Calculated properties

[DFT (PBEsol)] AgCuIn2Se4 (space group Ama2, no. 40): formation energy per atom = -0.31 eV per atom
[revPBE] Ba2ZrSnO6 (space group Fm-3m, no. 225) (remark: doubtful: it includes the strain energy of another functional's geometry): formation energy per atom = -2.53 eV per atom
[DFT (PBE)] GdGa3B4O12 (space group R32): formation energy per atom = -2.36 eV per atom
[r2SCAN meta-GGA] ordered Ga0.25In0.75P (space group Cm, no. 8): formation energy per atom = -0.39 eV per atom
[r2SCAN meta-GGA] PbSnO2 (space group Pma2, no. 28) (remark: doubtful: it includes the strain energy of another functional's geometry): formation energy per atom = -1.32 eV per atom
[PET-OMat-S (machine-learned potential)] In2AsAlN4 (space group Pm, no. 6): formation energy per atom = -0.10 eV per atom
[PBE+D3(BJ)] TaMoSSe3 (space group P3m1, no. 156): formation energy per atom = -0.83 eV per atom
[MACE-MPA-0 (machine-learned potential)] HfTa3Se8 (space group I-42m, no. 121): formation energy per atom = -0.50 eV per atom
[PET-MAD-S 1.6 (machine-learned potential)] Mg2La (space group Immm): formation energy per atom = -0.11 eV per atom
[revTPSS] ordered Ta0.5Nb0.5N (space group P-6m2, no. 187): formation energy per atom = -1.23 eV per atom
[PET-OMat-S (machine-learned potential)] SnVS4 (space group P-6m2, no. 187) (remark: doubtful: it includes the strain energy of another functional's geometry): formation energy per atom = -0.36 eV per atom
[DFT (PBEsol)] cubic lanthanum titanium trioxide (space group Pm-3m, no. 221): formation energy per atom = -3.33 eV per atom
[DFT (PBEsol)] Bi2RuScO6 (space group R3, no. 146): formation energy per atom = -1.68 eV per atom
[DFT (PBEsol)] NbWCO (space group Pmma, no. 51): formation energy per atom = -0.68 eV per atom
[r2SCAN meta-GGA] indium tantalate (space group Cmmm, no. 65): formation energy per atom = -2.58 eV per atom
[DFT (PBE)] KLiNb2O6 (space group R3, no. 146): formation energy per atom = -2.57 eV per atom
[PET-OMat-S (machine-learned potential)] InCuNiSn (space group Pmm2): formation energy per atom = 0.02 eV per atom
[vdW-DF-cx] D022 titanium trialuminide: formation energy per atom = -0.40 eV per atom; vs observed: formation enthalpy = -34 kcal/mol
[revTPSS] LaScAl2O6 (space group P-3m1, no. 164): formation energy per atom = -3.12 eV per atom
[DFT (PBE)] Heusler Ni2MnSn (space group Fm-3m, no. 225): formation energy per atom = -0.15 eV per atom; vs observed: formation enthalpy = -118.8 kJ/mol, or -0.3078 eV/atom (298 K, direct reaction calorimetry)
[DFT (PBE)] TaNbO5 (space group I4mm, no. 107): formation energy per atom = -2.66 eV per atom
[r2SCAN meta-GGA] LaAgSe2 (space group P212121, no. 19): formation energy per atom = -1.49 eV per atom
[MACE-MPA-0 (machine-learned potential)] PtCoSi (space group F-43m, no. 216): formation energy per atom = -0.52 eV per atom
[DFT (PBEsol)] CaSn3Se2S2 (space group P4/mmm, no. 123): formation energy per atom = -0.86 eV per atom
[PET-OMAD-S+D3(BJ) (machine-learned potential)] Mg2Cd2SeTe3 (space group Fmm2, no. 42): formation energy per atom = -0.58 eV per atom
[r2SCAN meta-GGA] HfZrMo4N6 (space group P312, no. 149): formation energy per atom = -0.84 eV per atom
[RPBE] Ta3NbO10 (space group Pm) (remark: doubtful: it includes the strain energy of another functional's geometry): formation energy per atom = -2.65 eV per atom
[optB88-vdW] MoAsI (space group P-6m2, no. 187) (remark: doubtful: it includes the strain energy of another functional's geometry): formation energy per atom = -0.01 eV per atom
[DFT (PBE)] Li5AgTe3 (space group P-62m) (remark: doubtful: it includes the strain energy of another functional's geometry): formation energy per atom = -0.66 eV per atom
[MACE-MPA-0 (machine-learned potential)] SrSc2SnO6 (space group R32): formation energy per atom = -2.82 eV per atom
[DFT-LDA] MoNbCN (space group Pm, no. 6): formation energy per atom = -0.72 eV per atom
[DFT-LDA] Hf2N2O (space group P2, no. 3) (remark: doubtful: it includes the strain energy of another functional's geometry): formation energy per atom = -2.52 eV per atom